With DFT-r2SCAN, we obtain for Mn₄Al₁₁ in P1̄ a mean atomic volume of 14 Å^3/atom. As measured, it has a volume of 14.45 Å³/atom (diffraction).
Calculations on BaSrBiSbO6 in R3 with DFT-HSE06 yield a calculated bandgap of 3.1 eV.
Calculations on Y₂GaP in Cmcm (temperature: 300) with Boltzmann equation in PET-MAD, on a structure that the potential relaxed and DFT didn't (remark: without scattering by electrons; metallic, and in good metals electrons carry most of the heat; the lattice part leaves out scattering by electrons, so may be too high) yield an average lattice thermal conductivity at 300 K from the Boltzmann transport equation with a machine-learned potential of 8.05 W/m-K, a maximum directional lattice thermal conductivity κ_lat at T = 300 K (BTE with MLIP force constants) of 10.81 W/m-K, a lowest directional lattice thermal conductivity at 300 K from the Boltzmann transport equation with a machine-learning interatomic potential of 3.67 W/m-K, a κph anisotropy ratio (max/min, 300 K, MLFF + BTE) of 2.94, an isotropic average of κl at 300 K in the absence of isotopic disorder (MLFF-based Boltzmann transport calculation) of 8.11 W/m-K and a lattice thermal conductivity along the a axis at 300 K from the Boltzmann transport equation with a machine learning interatomic potential of 9.67 W/m-K.
With DFT-r2SCAN, we obtain for MnSc4Se7 in Cm a shear modulus of 35 GPa and an E-modulus of 91 GPa.